First-principles data

Within GGA-PBEsol, Mg3InC (Pm-3m) is found to have a density of states within about 0.2 eV of the Fermi level of 0.320 states/eV per atom, a shear modulus (Hill average) of 42.17 GPa, a Young's modulus (Hill average) of 104.1 GPa, an elastic constant C11 of 120.5 GPa, an elastic constant C12 of 37.63 GPa and an elastic constant C44 of 42.66 GPa.
Within GGA-PBEsol, Cu2 Ga1 Ti1 (Fm-3m) is found to have a density of states within about 0.2 eV of the Fermi level of 0.409 states/eV per atom, a mean Fermi velocity of 5.088 10⁵ m/s, a shear modulus (Hill average) of 50.82 GPa, a Young's modulus (Hill average) of 137.1 GPa, an elastic constant C11 of 174.5 GPa and an elastic constant C12 of 139.9 GPa.
Within r2SCAN meta-GGA, In3 Pd2 (P-3m1) is found to have a density of states within about 0.2 eV of the Fermi level of 0.268 states/eV per atom, a Drude plasma energy (mean over directions) of 5.791 eV, a Drude plasma energy (in the basal plane) of 6.201 eV, a Drude plasma energy (along c) of 4.869 eV, a resistivity times mean free path, ρλ (mean over directions) of 14.88 10⁻¹⁶ Ω m² and a resistivity times mean free path, ρλ (in the basal plane) of 13.29 10⁻¹⁶ Ω m².
Within GGA-PBEsol, Cu3Au-type HfRh₃ is found to have a density of states within about 0.2 eV of the Fermi level of 0.864 states/eV per atom, a mean Fermi velocity of 4.362 10⁵ m/s, a Drude plasma energy (mean over directions) of 6.095 eV and a resistivity times mean free path, ρλ (mean over directions) of 7.040 10⁻¹⁶ Ω m².
Within DFT-LDA, bcc K (P = 2 GPa) is found to have a density of states within about 0.2 eV of the Fermi level of 0.689 states/eV per atom, a mean Fermi velocity of 8.039 10⁵ m/s, a Drude plasma energy (mean over directions) of 4.647 eV and a resistivity times mean free path, ρλ (mean over directions) of 17.98 10⁻¹⁶ Ω m². Experimentally, K (Im-3m) at ambient pressure has a plasma energy of 3.9 eV.
Within AM05, B2 WMo (Pm-3m) is found to have a density of states within about 0.2 eV of the Fermi level of 0.519 states/eV per atom and a mean Fermi velocity of 6.407 10⁵ m/s.
Ag2 Mg1 Sc1 (Fm-3m) (with the lattice vectors of ScAg₂Al) was studied in LDA (VWN)+SOC, where its density of states within about 0.2 eV of the Fermi level equals 0.632 states/eV per atom and its mean Fermi velocity equals 5.168 10⁵ m/s.
Within DFT-LDA, L12 Ni3Ge (Pm-3m) (+0.8% uniaxial strain along [111]) (remark: doubtful) is found to have a density of states within about 0.2 eV of the Fermi level of 0.467 states/eV per atom.
Within GGA-PBEsol, Al1 Cu1 Pt2 (I-4m2) is found to have a density of states within about 0.2 eV of the Fermi level of 0.375 states/eV per atom, a shear modulus (Hill average) of 44.77 GPa, a Young's modulus (Hill average) of 125.5 GPa, an elastic constant C11 of 247.8 GPa, an elastic constant C12 of 207.4 GPa and an elastic constant C13 of 181.7 GPa.
rock-salt HfN (Fm-3m) (P = 4.5 GPa) was studied in GGA-PBE, where its density of states within about 0.2 eV of the Fermi level equals 0.306 states/eV per atom, its mean Fermi velocity equals 10.80 10⁵ m/s, its Drude plasma energy (mean over directions) equals 9.262 eV and its resistivity times mean free path, ρλ (mean over directions) equals 6.539 10⁻¹⁶ Ω m². Measurements on HfN (Fm-3m) find a plasma energy of 8.09 eV (film, 295 K, Drude-Lorentz fit to published optical spectra).
Within PBE+D3(BJ), Ge2 La1 Si2 (P-3m1) (with the lattice vectors of LaAl₂Ge₂) is found to have a density of states within about 0.2 eV of the Fermi level of 0.553 states/eV per atom.
A15 V3Pt (Pm-3n) was studied in GGA-PBE, where its density of states within about 0.2 eV of the Fermi level equals 1.346 states/eV per atom.
Within GGA-PBEsol, hcp Sc ([0001] axis strained uniaxially by -1.5%) is found to have a density of states within about 0.2 eV of the Fermi level of 1.849 states/eV per atom, a mean Fermi velocity of 2.552 10⁵ m/s, a Drude plasma energy (mean over directions) of 4.058 eV, a Drude plasma energy (in the basal plane) of 3.304 eV, a Drude plasma energy (along c) of 5.249 eV and a resistivity times mean free path, ρλ (mean over directions) of 8.567 10⁻¹⁶ Ω m².
Pd2 V1 (Immm) was studied in WC, where its density of states within about 0.2 eV of the Fermi level equals 0.820 states/eV per atom and its mean Fermi velocity equals 4.055 10⁵ m/s.
hexagonal TiB₂ was studied in GGA-PBEsol, where its density of states within about 0.2 eV of the Fermi level equals 0.122 states/eV per atom, its shear modulus (Hill average) equals 271.1 GPa, its Young's modulus (Hill average) equals 606.7 GPa, its elastic constant C11 equals 678.7 GPa, its elastic constant C12 equals 70.16 GPa and its elastic constant C13 equals 109.0 GPa. When it is measured, the shear modulus is 263 GPa (isotropic average), the Young's modulus is 560 GPa (hexagonal), the C11 is 690 GPa (hexagonal, single crystal, 298 K), the C12 is 48 GPa (single crystal, dynamic resonance) and the C13 is 95.25 GPa (single crystal, 300 K).
Within r2SCAN meta-GGA, L12 ScPt3 (Pm-3m) is found to have a density of states within about 0.2 eV of the Fermi level of 0.662 states/eV per atom, a mean Fermi velocity of 4.043 10⁵ m/s, a Drude plasma energy (mean over directions) of 4.928 eV and a resistivity times mean free path, ρλ (mean over directions) of 10.28 10⁻¹⁶ Ω m².